DFT-r2SCAN gives ScB4N5 (space group I-4m2) a volume of 7 Å^3/atom.
r²SCAN+SOC predicts that V₂GaC MAX phase (uniaxially strained by +3.6% along [11-20]) has a volume of 12 Å^3/atom.
r²SCAN+D4 gives Cd2C (space group Fm-3m) a volume of 16 Å^3/atom.
rev-vdW-DF2 gives Mg₄IrPtAl₂ (space group P-6m2, no. 187) a volume of 18 Å^3/atom.
r²SCAN+rVV10 gives MnAu5 (space group Cmmm) a volume of 17 Å^3/atom.
DFT-r2SCAN predicts that InAl₃Sb₄ (space group P-43m, no. 215) has a volume of 31 Å^3/atom.
GFN1-xTB (tight binding) predicts that Ga₂Al₃P₅ (space group R3m, no. 160) (1 GPa) has a volume of 22 Å^3/atom.
LC-ωPBE+SOC gives PbTe (space group P63/mmc) (-1.2% biaxial strain in the (11-20) plane) a volume of 34 Å^3/atom. Measurements on unstrained PbTe (Fm-3m) find a volume of 33.36 Å³/atom (120 K, diffraction).
DFT-r2SCAN gives IrO2 (space group P42/mnm) (-2% uniaxial strain along [100]) a volume of 11 Å^3/atom. As measured, unstrained IrO2 (P42/mnm) has a volume of 10.68 Å³/atom (diffraction).
DFT (LDA) predicts that AgHg2GaTe4 (space group I-42m) (+1.2% biaxial strain in the (001) plane) has a volume of 32 Å^3/atom.
r²SCAN+D3(BJ) gives mercurous fluoride (space group I4/mmm, no. 139) (4 GPa) a volume of 17 Å^3/atom. As measured, HgF (I4/mmm) at ambient pressure has a volume of 18.25 Å³/atom (diffraction).
PET-OMAD-S (machine-learned potential) gives scheelite-type calcium selenate a volume of 12 Å^3/atom.